DFT results

A nanosheet of CdF2 was studied in DFT (PBE), where its theoretical smallest direct gap equals 3.889 eV.

Measurements on unstrained BaZrO3 (cubic perovskite, Pm-3m) find a band gap of 4.8 eV (powder, UV-visible spectroscopy). Within DFT (PBE), cubic BaZrO3 (Pm-3m) (-1.5% biaxial strain in the (001) plane) is found to have a theoretical band gap of 3.27 eV.

Within GW (G0W0@PBE), trigonal Ga2AlP3 (P3m1) is found to have a theoretical smallest direct gap of 2.550 eV.

monoclinic K2S2O4ClF (Pm) was studied in DFT-LDA (remark: doubtful: it relaxed to a cell whose proportions differ from the given one's by over 8%), where its mean electron effective mass equals 0.33 m_e.